Computed values

crystal & space group & system & method & remark & result & observed \\
\hline
BaSc2HfO6 & P4/mmm & - & PBE & - & calculated band gap 1.56 eV & - \\
Au & Fm-3m & - & PBEsol & - & density of states within about 0.2 eV of the Fermi level 0.295 states/eV per atom; mean Fermi velocity 13.12 10⁵ m/s & - \\
IrPtCu$_9$Al & Imm2 & -4.5% (001) biaxial strain, out-of-plane dimension fixed & PW91 & - & density of states within about 0.4 eV of the Fermi level 0.350 states/eV per atom & - \\
Ta3NbN4O4 & Cm & - & HSE06@PBE & - & calculated smallest direct gap 3.627 eV & - \\
Ba$_3$HfTi$_2$O$_9$ & P4mm & - & LAK & doubtful: it includes the strain energy of another functional's geometry & energy of formation -3.52 eV/atom & - \\
elemental silicon (Si) & - & - & CHGNet 0.3.0 (machine-learned potential) & - & Vickers hardness (empirical estimate) 6.403 GPa; longitudinal speed of sound in a polycrystal 7.473 km/s; transverse speed of sound in a polycrystal 4.302 km/s; elastic Debye temperature 520.9 K & microindentation hardness 1150 kgf/mm², longitudinal speed of sound 9.2 km/s, transverse speed of sound 5.34 km/s, Debye temperature 645 K (compiled low-temperature limit) \\
MnFeCo$_2$Pt$_2$Ni$_2$ & P4/mmm & - & PBE & - & energy of formation -0.11 eV/atom & - \\
Cd2SeS & P-4m2 & - & PBE & - & calculated smallest direct gap 0.712 eV & - \\
Cd$_2$Mg$_2$S$_3$Se & Cm & - & SevenNet-l3i5 (machine-learned potential) & - & lowest optical phonon at the zone centre (negative if imaginary) 48.68 cm⁻¹ & - \\
NbW$_3$Si$_8$ & Cmmm & uniaxial [010] strain of +2% & PBEsol & - & density of states within about 0.4 eV of the Fermi level 0.243 states/eV per atom; energy relative to the unstrained cell 7.355 meV/atom; uniaxial stress, positive in tension 8.699 GPa & - \\
lead monoselenide (PbSe) & - & two-dimensional crystal & LAK & - & mean electron mass 0.14 m_e & - \\
Ba2Bi & I4/mmm & -1% biaxial strain in the (001) plane & PBE & - & lattice constant a 5.319 Å; lattice constant c 19.40 Å; density 5.853 g/cm³; mean distance to the nearest neighbour 3.649 Å; shortest distance from Ba to its first shell of neighbours 3.612 Å; longest distance from Ba to its first shell of neighbours 4.648 Å & - \\
GaBP$_2$ & P$\bar{3}$m1 & lattice parameters set to AlBP$_2$ values & r2SCAN & - & density of states within about 0.2 eV of the Fermi level 0.281 states/eV per atom & - \\
cadmium diiodide (CdI$_2$) & - & two-dimensional crystal, biaxially strained in plane by +3% & LDA & - & ionization energy 6.58 eV & - \\
Zr$_3$Cu & Pm$\bar{3}$m & uniaxial [111] strain of -1.5% & r2SCAN & - & volume 19.8 Å³/atom & - \\
Hg$_3$S$_2$Se & P3m1 & - & MACE-MPA-0+D3(BJ) (machine-learned potential) & - & bulk modulus 51 GPa & - \\